First-principles data

Crystal & Symmetry & Theory & Result & experiment \\
\hline
CuPaO₄ & #129 & r2SCAN+rVV10 & formation energy -2.37 eV/atom & - \\
CaAu₅In & #119 & DFT (r2SCAN) & volume 20.1 A^3/atom & - \\
eskolaite (Cr₂O₃) & - & hybrid DFT (HSE06) & calculated smallest direct gap 4.59 eV; volumetric mass density 5.25 g/cm³; formation energy with respect to competing phases -178 meV/atom & density = 5.2 g/cm³ (hexagonal, listed as specific gravity); Cr2O3 (corundum, R-3c): smallest direct gap = 3.2 eV (film, 300 K, UV-Vis-IR absorption) \\
KInTe₂ & #140 & hybrid DFT (HSE06) & calculated band-gap energy 1.81 eV & - \\